Formula	Space group	System	Method	Remark	Maximum zone-center phonon frequency (no LO-TO splitting) [cm⁻¹]	experiment
Ga4PAs2Sb	Pmm2	-	LDA	without LO-TO splitting	360	-
Al4As3Sb	R3m	-	SevenNet-0 (machine-learned potential)	without LO-TO splitting	328	-
Sc2InAlN4 (scandium indium aluminum nitride)	Pmmm	pressurized to 5 GPa	GGA-PBEsol	without LO-TO splitting	669	-
β-tin Ge	-	-	rev-vdW-DF2	without LO-TO splitting	154	Ge (Fd-3m): highest zone-centre phonon 301 cm⁻¹ (Raman spectroscopy)
TiSnTe (titanium tin telluride)	P3m1	-	MACE-MPA-0 (machine-learned potential)	without LO-TO splitting	255	-
CuSe	P4/nmm	-	PBE+D3(BJ)	without LO-TO splitting	239	CuSe (hexagonal CuSe, P63/mmc): highest zone-centre phonon 262 cm⁻¹ (powder, micro-Raman spectroscopy)
InGaS3 (indium gallium sulfide)	R3c	-1.5% isotropic strain within the (0001) plane	GGA-PBEsol	without LO-TO splitting	357	-
Nb3V3S8 (niobium vanadium sulfide)	Pm	-	MACE-MPA-0 (machine-learned potential)	without LO-TO splitting	373	-